Compound	Space group	Case	Theory	Result	lab value
InGa3P2Sb2	Pm	-3% uniaxial strain along [100]	r2SCAN-L	N(E) within ~0.2 eV of EF 0.035 states/eV per atom	-
Al1 Co2 Ti1	#123	-	DFT-PBEsol	N(E) within ~0.2 eV of EF 0.638 states/eV per atom; average vF 2.971 10⁵ m/s; spin polarisation in the vicinity of the Fermi level 22.42 %; largest single-site spin moment (m_max) 0.407 μB	Al1 Co2 Ti1 (Fm-3m): ordered moment = 0.35 μB (for Co)
CuPt-type GaAs0.5Sb0.5	-	-	vdW-DF2	N(E) within ~0.2 eV of EF 0.034 states/eV per atom	-
P1 Ru1	#63	-	rev-vdW-DF2	N(E) within ~0.2 eV of EF 0.517 states/eV per atom; average vF 5.264 10⁵ m/s	-
Mo7 Ta1	#139	-	optB88-vdW	N(E) within ~0.2 eV of EF 0.583 states/eV per atom	-
Sc3FeO	Pm-3m	-	DFT (LDA)	N(E) within ~0.2 eV of EF 1.060 states/eV per atom; spin polarisation in the vicinity of the Fermi level 16.70 %; largest single-site spin moment (m_max) 1.599 μB	-
Ta1 Zr3	#25	-	DFT-r2SCAN	N(E) within ~0.2 eV of EF 1.047 states/eV per atom; average vF 3.381 10⁵ m/s; directionally averaged bare plasma frequency 4.443 eV; orientation-averaged ρλ product 10.61 10⁻¹⁶ Ω m²	-
YFe2Ga2C	P4/mmm	-	SCAN+rVV10	N(E) within ~0.2 eV of EF 0.495 states/eV per atom	-